With anisotropic Eliashberg theory in PBEsol, we obtain for Pd5GaI2 (I4/mmm) a superconducting transition temperature from anisotropic Eliashberg theory of 0.0 K.
Calculations on Tl₂OHBr (P2₁/m) with r²SCAN+rVV10 yield a ρ of 7.57 g cm⁻³, a signed distance to the hull of all other phases (positive above) of 18 meV atom⁻¹ and a cohesive energy per atom of 3.17 eV/atom.
Calculations on IrNaS₂ (R3m) with hybrid DFT (HSE06) yield a theoretical band gap E_g of 2.0 eV.
Calculations on Ca2AlGe2 (P4/mbm) with DFT-PBEsol yield a ρ of 3.85 g cm⁻³ and a D(E_F) of 0.44 per eV per atom.
Calculations on BeInGaF4 (Pnma) with r²SCAN with independent particles and HSE06's gap, at long wavelengths yield a Δn(ω→0) in the IPA of 0.227 and a long-wavelength refractive index (IPA) of 1.92.
With GW (G₀W₀@r²SCAN), we obtain for GaLu₃O₆ (R3̄) (start: r²SCAN) a theoretical band gap E_g of 6.2 eV.
Calculations on KInO2 (P63/mmc) with hybrid DFT (HSE06) yield a theoretical smallest direct band-gap energy E_g,dir of 3.82 eV.
Calculations on Tl₆Na (P6̄m2) with DFT (r2SCAN) yield a heat of formation of 0.0 eV/atom.
With DFT-PBEsol, we obtain for Al₃Rh₄Mg (Im3̄m) a shear modulus of elasticity of 112 GPa and an elastic modulus (E) of 283 GPa.
With phonons alone in PBEsol, at 300 K, we obtain for LuTc4P2 (Cmmm) a 300 K mean free path of conduction electrons of 8.2 nm.
Calculations on CuSe (copper monoselenide) (F4̄3m) with DFT-PBEsol yield a PBEsol temperature derivative of pressure at constant volume and 300 K of 1.13 MPa/K and a magnitude of (∂P/∂T)_V at 300 K from PBEsol of 1.13 MPa/K.
Calculations on monoclinic germanium monoarsenide with DFT (r2SCAN) yield a theoretical Kane energy E_P of the lowest direct interband transition of 1.61 eV and a theoretical blueshift of the optical absorption onset from the electronic band gap of 0.49 eV.
Calculations on AlGa₃HgMg₅ (P4mm) with DFT (r2SCAN) yield a volume of 19 Å3/atom.
Calculations on LaTaO₄ (lanthanum orthotantalate) (Cmc2₁) with DFT (r2SCAN) yield a ρ of 7.76 g cm⁻³, a signed distance to the hull of all other phases (positive above) of -49 meV atom⁻¹ and a cohesive energy per atom of 7.39 eV/atom.
With DFT (r2SCAN), we obtain for TiScN₂ (R3̄m) a volume of 10 Å3/atom.
Experiment gives Zn2Mg (η', distorted Ni2In (B8_2) type, P21/m) a density of 4.34 g/cm³ (density from lattice constants, precipitate in Al-Zn-Mg alloy, electron diffraction). Calculations on C15 Zn₂Mg (Fd3̄m) with DFT-PBEsol yield a ρ of 5.38 g cm⁻³ and a D(E_F) of 0.20 per eV per atom.
Calculations on FeCrNaAs₂ (I4̄m2) with DFT (r2SCAN) yield a heat of formation of -0.3 eV/atom.
Calculations on Cs2SnH2Br4 (C2/m) with DFT (r2SCAN) yield a ρ of 3.79 g cm⁻³, a signed distance to the hull of all other phases (positive above) of 102 meV atom⁻¹ and a cohesive energy per atom of 2.73 eV/atom.
Measurements on MgWO4 (P2/c) find a band gap of 4.06 eV (wolframite, monoclinic). With hybrid DFT (HSE06), we obtain for wolframite-type magnesium tungsten oxide (P2/c) a theoretical band gap E_g of 5.0 eV.
With DFT (r2SCAN), we obtain for Ga₂V₂TiHf (Amm2) a total magnetic moment per atom of 0.0 μ_B/atom.
With PBEsol with the coupling to phonons, we obtain for HgAuBa₄Sb₂ (P4/mmm) an electronic specific heat coefficient γ of 28.92 mJ/(mol K²).
Calculations on RuLaNaH₆ (F4̄3m) with DD-r²SCANH with spin-orbit coupling yield a DD-r²SCANH E_g(min. direct) − E_g(fundamental) of 0.18 eV.
Calculations on HfS2 (R-3m) with r²SCAN+D4 yield a heat of formation of -1.8 eV/atom.
Calculations on LiGeBr₃ (R3̄) (gap: G0W0, wavelength: 589, thickness: 500) with r²SCAN+rVV10 with independent particles and G0W0's gap, at 589 nm yield a real part of the refractive index at 589 nm (provided the direct gap exceeds the photon energy) of 2.18 and a birefringence at 589 nm (if below the direct band gap) of 0.004.
With DFT (r2SCAN), we obtain for Sr₃Ti₃O₁₂B₂ (P6̄2m) a total magnetic moment per atom of 0.0 μ_B/atom.
Calculations on CuHo₂Sb₄ (Amm2) with r²SCAN+rVV10 yield a heat of formation of -0.5 eV/atom.
With r²SCAN, of the electrons alone, at long wavelengths, we obtain for Li₅OBr₃ (P4/mmm) a refractive index (RI) of 1.797 and a birefringence δ of 0.000.
Calculations on SrGeO3 (Pm-3m) with DFT (r2SCAN) yield a largest principal effective mass of holes of 1.72 m_0, a vertical energy spacing from the valence band edge to the next band below of 0.00 eV, a minimum vertical separation between the two lowest conduction bands near the CBM of 5.00 eV and a minimum splitting between the top two valence bands near the VBM of 0.00 eV.
Experimentally, RbSn2(PO4)3 (R-3) has a volume of 13.39 Å³/atom (293 K, diffraction). With r²SCAN, at 300 K with vibrations, we obtain for RbSn2(PO4)3 (R-3) a V(300 K) from r2SCAN with phonon contributions of 13.60 Å3/atom.
With hybrid DFT (HSE06), we obtain for AlGaLa₂O₆ (R3̄) a theoretical band gap E_g of 5.8 eV.
Calculations on RbB5C (Pm) with G₀W₀@r²SCAN yield a G0W0-corrected r2SCAN minimum direct band gap of 2.22 eV and a smallest vertical gap minus band gap by single-shot GW on r2SCAN orbitals of 0.02 eV.
Calculations on ScCo2Si2 (I4/mmm) with DFT (r2SCAN) yield a volume of 13 Å3/atom.